{"compound": "Mg2NiCu3", "space_group": "R-3m", "method": "rMS-RPBEl", "density of states within about 0.4 eV of the Fermi level [states/eV per atom]": 0.400}
{"compound": "Co11IrPd12", "space_group": "P3m1", "method": "r²SCAN+rVV10", "density of states within about 0.4 eV of the Fermi level [states/eV per atom]": 0.812, "spin polarisation near the Fermi level [%]": -61.78, "largest spin moment on one atom [μB]": 2.196}
{"compound": "MgY3Ag4", "space_group": "P4/mmm", "system": "Cu at the Ag position, 1 in 16", "method": "r²SCAN+SOC", "density of states within about 0.4 eV of the Fermi level [states/eV per atom]": 0.675}
{"compound": "Au5Ag", "space_group": "P4/mmm", "system": "neutral N interstitial, 24-atom cell", "method": "HSE06", "density of states within about 0.4 eV of the Fermi level [states/eV per atom]": 0.258}
{"compound": "CsCl-type RhIn", "system": "Ta at the Rh position, 3.12% Ta", "method": "OFR2", "density of states within about 0.4 eV of the Fermi level [states/eV per atom]": 0.472}
{"compound": "ScCoPt2", "space_group": "P4/mmm", "method": "r²SCAN", "density of states within about 0.4 eV of the Fermi level [states/eV per atom]": 0.487, "spin polarisation near the Fermi level [%]": -63.77, "largest spin moment on one atom [μB]": 1.890}
{"compound": "ordered Sr0.75Ca0.25FeO3", "space_group": "P4/mmm", "system": "neutral vacancy on the Sr sublattice (site 2 of 3), 40-atom cell", "method": "r²SCAN", "density of states within about 0.4 eV of the Fermi level [states/eV per atom]": 0.191, "spin polarisation near the Fermi level [%]": -9.27, "largest spin moment on one atom [μB]": 3.145}
{"compound": "Ti3InN", "space_group": "Cmmm", "system": "neutral vacancy on the N sublattice, 30-atom cell", "method": "r²SCAN", "density of states within about 0.4 eV of the Fermi level [states/eV per atom]": 0.724}
{"compound": "Ni4AuIn", "space_group": "F-43m", "method": "r²SCAN", "remark": "not the ground state; doubtful", "density of states within about 0.4 eV of the Fermi level [states/eV per atom]": 0.997}
{"compound": "MoSi2C3", "space_group": "P6_3mc", "system": "neutral vacancy on the C sublattice (next to 4 Si), 48-atom cell", "method": "SOGGA", "density of states within about 0.4 eV of the Fermi level [states/eV per atom]": 0.327}
{"compound": "Heusler Co2MnGa", "system": "W at the Mn position, 1 in 8", "method": "PBEsol", "density of states within about 0.4 eV of the Fermi level [states/eV per atom]": 0.563, "spin polarisation near the Fermi level [%]": 63.35, "net spin moment of the cell [μB]": 31.23, "largest spin moment on one atom [μB]": 2.777}
{"compound": "Ti2VSn2S10", "space_group": "C2/m", "method": "LDA", "density of states within about 0.4 eV of the Fermi level [states/eV per atom]": 0.348, "spin polarisation near the Fermi level [%]": 41.08, "largest spin moment on one atom [μB]": 0.930}
{"compound": "Cr2Rh5", "space_group": "C2/c", "method": "PBEsol", "density of states within about 0.4 eV of the Fermi level [states/eV per atom]": 1.095, "shear modulus (Hill average) [GPa]": 141.1, "Young's modulus (Hill average) [GPa]": 364.4, "Poisson's ratio (Hill average)": 0.291, "longitudinal speed of sound in a polycrystal [km/s]": 6.481, "transverse speed of sound in a polycrystal [km/s]": 3.519}
{"compound": "Hf3ZrTiN5", "space_group": "R3m", "system": "neutral N vacancy (site 2 of 5), 40-atom cell", "method": "r²SCAN", "density of states within about 0.4 eV of the Fermi level [states/eV per atom]": 0.336}
{"compound": "HfNi2Si2", "space_group": "I4/mmm", "system": "Ge at the Ni position, 1 in 10", "method": "TM", "density of states within about 0.4 eV of the Fermi level [states/eV per atom]": 0.402}
{"compound": "FePd2Cu", "space_group": "P4/mmm", "method": "HISS", "density of states within about 0.4 eV of the Fermi level [states/eV per atom]": 0.235, "spin polarisation near the Fermi level [%]": -29.28, "largest spin moment on one atom [μB]": 3.512}
{"compound": "VPt2Pd6", "space_group": "Fmmm", "method": "WC", "density of states within about 0.4 eV of the Fermi level [states/eV per atom]": 1.053}
{"compound": "Ta3B4", "space_group": "Immm", "method": "PBEsol", "density of states within about 0.4 eV of the Fermi level [states/eV per atom]": 0.267}
{"compound": "damiaoite (PtIn2)", "system": "Ru at the Pt position, 1 in 8", "method": "TPSS", "density of states within about 0.4 eV of the Fermi level [states/eV per atom]": 0.423}
{"compound": "hexagonal ZrO", "space_group": "P-62m", "method": "PBEsol", "density of states within about 0.4 eV of the Fermi level [states/eV per atom]": 0.106}
{"compound": "CaYNi2As2", "space_group": "P6_3/mmc", "method": "HSE06", "density of states within about 0.4 eV of the Fermi level [states/eV per atom]": 0.281}
{"compound": "TaMoSi", "space_group": "P-62m", "system": "As substituting for Si (6-fold site), 1 in 9", "method": "HISS", "density of states within about 0.4 eV of the Fermi level [states/eV per atom]": 0.200}
{"compound": "tetragonal NiRh2O4", "system": "S at the O position, 1 in 16", "method": "r²SCAN", "density of states within about 0.4 eV of the Fermi level [states/eV per atom]": 0.128, "spin polarisation near the Fermi level [%]": -40.52, "net spin moment of the cell [μB]": 8, "largest spin moment on one atom [μB]": 1.577}
{"compound": "Sr2CuO2BrI", "space_group": "I4mm", "method": "BEEF-vdW", "density of states within about 0.4 eV of the Fermi level [states/eV per atom]": 0.201}
{"compound": "tetragonal YSi2", "system": "La at the Y position, 1 in 10", "method": "PBEsol", "density of states within about 0.4 eV of the Fermi level [states/eV per atom]": 0.446}
{"compound": "Sr2Pt4AlSi3", "space_group": "C222", "system": "Eu at the Sr position, 1 in 6", "method": "BEEF-vdW", "density of states within about 0.4 eV of the Fermi level [states/eV per atom]": 0.724, "spin polarisation near the Fermi level [%]": 25.56, "net spin moment of the cell [μB]": 6.897, "largest spin moment on one atom [μB]": 6.495}
{"compound": "Mo3Pt2Cu3", "space_group": "P-4m2", "method": "HSE06", "density of states within about 0.4 eV of the Fermi level [states/eV per atom]": 0.423}
{"compound": "Rh4PtAl5", "space_group": "P4/mmm", "method": "PBEsol", "density of states within about 0.4 eV of the Fermi level [states/eV per atom]": 0.318}
{"compound": "Ca8PdAu5Zn2", "space_group": "Fmm2", "method": "PBEsol", "density of states within about 0.4 eV of the Fermi level [states/eV per atom]": 0.548, "energy of mixing from Ca4Au3Zn and Ca4Pd3Zn in the Pmm2 structure [meV/atom]": -0.193}
{"compound": "ordered W0.5Mo0.5Rh", "space_group": "Pmm2", "system": "neutral vacancy on the W sublattice, 32-atom cell", "method": "r²SCAN+rVV10+SOC", "density of states within about 0.4 eV of the Fermi level [states/eV per atom]": 0.813}
{"compound": "Cu3Nb2O8", "space_group": "P-1", "method": "vdW-DF2", "remark": "not the ground state", "density of states within about 0.4 eV of the Fermi level [states/eV per atom]": 0.343, "spin polarisation near the Fermi level [%]": -15.49, "largest spin moment on one atom [μB]": 0.522, "experiment": "ordered moment 0.89 μB (triclinic, polar helicoidal magnetic phase, powder, for Cu, 1.6 K)"}
{"compound": "Ta3CuPd", "space_group": "Fmm2", "method": "PBEsol", "remark": "doubtful: it relaxed to a cell whose proportions differ from the given one's by over 8%", "density of states within about 0.4 eV of the Fermi level [states/eV per atom]": 0.684, "energy of mixing from Ta3Pd2 and Ta3Cu2 in the I4/mmm structure [meV/atom]": -25.77}